First-principles data

Formula  Symmetry  Functional  Remark  Bulk modulus [GPa]  experiment
C2NbSi  R3m  PET-OMat-S (machine-learned potential)  -  184  -
Al3AsGa2InP5  Cm  GGA-PBEsol  -  80  -
CMoTi  P3m1  PET-OMAD-S (machine-learned potential)  -  209  -
InSbSeTe2  R3m  PET-MAD-S 1.6+D3(BJ) (machine-learned potential)  -  31  -
CuHfZr  C2/m  SevenNet-l3i5 (machine-learned potential)  doubtful: it relaxed to a cell whose proportions differ from the given one's by over 8%  94  -
NiS4Zn  P2_1/c  MACE-MPA-0 (machine-learned potential)  -  78  -
Cd6Hg3Se2Te8Zn  C2  Stillinger-Weber (force field)  -  46  -
Ge3N8Si3  R-3m  SevenNet-0 (machine-learned potential)  -  267  -
N3PTi  Amm2  PET-OMat-S (machine-learned potential)  -  177  -
AlInSe3  R3c  PET-OMat-S+D3(BJ) (machine-learned potential)  -  69  -
N4TeZn3  Pmn2_1  PET-OMat-S (machine-learned potential)  -  131  -
Ag2CsKO2  Immm  MACE-MPA-0 (machine-learned potential)  -  24  -
CN2Zr3  I4/mmm  PET-MAD-S 1.6 (machine-learned potential)  -  213  -
Hf3SnSe2S6  C2/m  PBE+D3(BJ)  -  37  -
B2 CoFe  Pm-3m  EAM (force field)  -  188  bulk modulus 188 GPa (300 K)
Bi2MnSe2Te2  R-3m  MACE-MPA-0+D3(BJ) (machine-learned potential)  -  40  -
Co8Sn4TiV3  Pm-3m  MACE-MPA-0 (machine-learned potential)  -  178  -
GeHfO8SiTi  I-4m2  GGA-PBE  -  209  -
Al  -  GGA-PBE  -  77  bulk modulus 72 GPa (approximate value)
NbO6Pb2Sc  Amm2  GGA-PBE  -  89  -
Ag3Co10Pd  Pm  EAM (force field)  -  161  -
GaAlSe3  Cc  GGA-PBE  -  28  -
KMnS2  C2/c  SevenNet-0 (machine-learned potential)  -  9  -
Al4BGaIn2N8  Cm  PET-OMAD-S (machine-learned potential)  -  183  -